Simulation summary

Se4Ta2Ti in C2/m, monoclinic | DFT (r2SCAN) | volume per atom 19.9 Å³/atom
Br8Mn3Sn in R-3m, rhombohedral | r2SCAN+U+rVV10 | volume per atom 28.8 Å³/atom
NbRh5Ti6 in Immm, orthorhombic | DFT (r2SCAN) | volume per atom 15.0 Å³/atom
FNpO4P in Pnma, orthorhombic | r2SCAN+U | volume per atom 13.7 Å³/atom
gadolinium oxynitrate in Aem2, orthorhombic | r2SCAN+rVV10 | volume per atom 12.3 Å³/atom
MnSe3SrZn in Cmcm, orthorhombic | DFT (r2SCAN) | volume per atom 23.7 Å³/atom
BaO6PaTa in P-31c, trigonal | DFT (r2SCAN) | volume per atom 17.2 Å³/atom
TlPdH2F8 in P-1 | r2SCAN+rVV10 | volume per atom 11.2 Å³/atom
Li2Se4SnZr in P2/m, monoclinic | DFT (r2SCAN) | volume per atom 22.4 Å³/atom
Ac2Ge2O7 in P1, triclinic | DFT (r2SCAN) | volume per atom 15.3 Å³/atom
H6MnRb2 in Fm-3m, cubic | DFT (r2SCAN) | volume per atom 17.2 Å³/atom
La3AuIn3 in C2/m | DFT (r2SCAN) | volume per atom 29.9 Å³/atom
Br18Cs2EuNb6 in R-3, rhombohedral | r2SCAN+rVV10 | volume per atom 28.7 Å³/atom
C14H18Cl2N2Pd in P-1, triclinic | r2SCAN+rVV10 | volume per atom 9.7 Å³/atom; vs experimental value: volume = 10.57 Å³/atom (296 K, diffraction)
FeMnO8P2 in Pmc21, orthorhombic | r2SCAN+U | volume per atom 11.4 Å³/atom
BiCo5Zr12 in Immm, orthorhombic | DFT (r2SCAN) | volume per atom 19.9 Å³/atom
In14SnZn in P4/mmm, tetragonal | DFT (r2SCAN) | volume per atom 25.7 Å³/atom
CrMnTi in Amm2, orthorhombic | DFT (r2SCAN) | volume per atom 13.7 Å³/atom
BiCd2F8Na in I4/mmm, tetragonal | DFT (r2SCAN) | volume per atom 13.5 Å³/atom
B2Rh5Sc2Zn in P4/mbm, tetragonal | DFT (r2SCAN) | volume per atom 13.1 Å³/atom
C4H4Br2O2 in Pbca, orthorhombic | r2SCAN+rVV10 | volume per atom 12.8 Å³/atom; vs experimental value: volume = 13.82 Å³/atom (298 K, diffraction)
Al2CoFe2Hf2Rh in P-4m2, tetragonal | DFT (r2SCAN) | volume per atom 13.8 Å³/atom
ordered Hf0.5Ti0.5Ni2Al in P-6m2, hexagonal | DFT (r2SCAN) | volume per atom 13.6 Å³/atom
Ga3Pd4Si in R3, rhombohedral | DFT (r2SCAN) | volume per atom 14.6 Å³/atom
CsZnGaF6 in Imma | DFT (r2SCAN) | volume per atom 15.3 Å³/atom
CuMnTe2Tl in I-4m2, tetragonal | r2SCAN+rVV10 | volume per atom 26.2 Å³/atom
Cs2H6Pt in Fm-3m, cubic | DFT (r2SCAN) | volume per atom 20.1 Å³/atom
MnSc3Se8Tl4 in R-3m, rhombohedral | r2SCAN+rVV10 | volume per atom 25.1 Å³/atom
Rb2CeScS4 in P2/m | r2SCAN+rVV10 | volume per atom 26.8 Å³/atom
ordered Sc2Mg0.5Zn0.5Ga in R-3m, rhombohedral | DFT (r2SCAN) | volume per atom 19.3 Å³/atom
CeO6Ra2U in Fm-3m, cubic | r2SCAN+U | volume per atom 18.2 Å³/atom
Ga4GeSr2Zn3 in P-4m2, tetragonal | DFT (r2SCAN) | volume per atom 20.4 Å³/atom